Compound; Space group; Case; Theory; net spin moment [μB per atom]; observed
Ru2CoSn; P42/mmc; -; PBE; 0.6; -
Y3TiO6; #189; +0.75% biaxial strain in the (0001) plane; r2SCAN; 0.1; -
FeSe; P63/mmc; -; LDA; 0.8; -
LiNbO3-type manganese metatitanate; -; at 2 GPa; TPSS; 0.0; -
YMnBi2; #139; +4.5% biaxial strain in the (100) plane, other dimensions held; PBE; 1.0; -
spinel cadmium thiochromite; -; -; r2SCAN; 0.9; saturation moment per atom = 0.793 μB (spinel, single crystal, 4.2 K, vapor transport grown)
SnFeGe; #46; spins alternating (001) planes; r2SCAN; 0.0; -
CuAl2-type CrSb2; I4/mcm; spins alternating (001) planes; PBE; 0.0; CrSb2 (I4/mcm): saturation moment per atom = 0.4 μB (saturation moment)